{"compound": "monoclinic WMoS2Se2", "space_group": "No. 12", "system": "two-dimensional (2D) nanosheet, 1-layer", "expt.": "WMoS2Se2 (alloy, P63/mmc): optical gap = 1.74 eV (nanostructure, UV-Vis absorbance)", "method": "vdW-DF3-opt2", "calculated band gap [eV]": 1.7}
{"compound": "rhombohedral Nb2CSb", "space_group": "No. 166", "system": "(11-20) face, 9.8 Å thick layer", "method": "HSE06", "density of states within about 0.2 eV of the Fermi level [states/eV per atom]": 0.465}
{"compound": "rocksalt strontium sulfide", "system": "neutral H interstitial defect, supercell size: 32 atoms", "method": "evGW0@r2SCAN", "calculated gap between filled and empty levels [eV]": 2.088}
{"compound": "rhombohedral MgHfAs2", "space_group": "No. 160", "system": "Se substituting for As (site 1 of 2), 1 in every 32 substituted", "method": "PET-OMAD-S (machine-learned potential)", "substitution energy [eV]": -0.9}
{"compound": "NaCd4P3", "space_group": "R-3m", "system": "(11-20) surface, 8.6 Å film", "method": "r2SCAN", "ionization potential [eV]": 4.8}
{"compound": "majindeite (Mg2Mo3O8)", "system": "Lu substituting for Mg (4-fold site), 1 in every 4 substituted", "method": "rev-vdW-DF2", "remark": "doubtful: this method may have relaxed the cell to another structure than the given one", "calculated widest gap near the Fermi level [eV]": 0.617, "calculated gap between filled and empty levels [eV]": 0.000}
{"compound": "monoclinic TiCoSi", "space_group": "No. 11", "method": "LDA", "density of states within about 0.4 eV of the Fermi level [states/eV per atom]": 0.758}
{"compound": "tetragonal Li2MgTiO4", "space_group": "No. 119", "method": "SOGGA", "remark": "doubtful", "hole mass (harmonic mean over directions) [m_e]": 1.451}
{"compound": "orthorhombic InAlO3", "space_group": "No. 62", "method": "HISS+SOC", "calculated band gap [eV]": 5.2}
{"compound": "orthorhombic AgCu2Al", "space_group": "No. 59", "method": "r2SCAN+SOC", "formation energy [eV/atom]": -0.1}
{"compound": "cubic CoPt3", "space_group": "No. 221", "system": "Bi substituting for Pt, 1 in every 24 substituted", "method": "LDA", "remark": "doubtful: it includes the strain energy of another functional's geometry", "substitution energy [eV]": 1.2}
{"compound": "tetragonal CsK2InBr4", "space_group": "No. 139", "method": "HSE06", "shear modulus (Hill average) [GPa]": 6.40, "Young's modulus (Hill average) [GPa]": 16.61, "elastic constant C11 [GPa]": 29.88, "elastic constant C12 [GPa]": 4.90, "elastic constant C13 [GPa]": 5.52, "elastic constant C33 [GPa]": 31.54}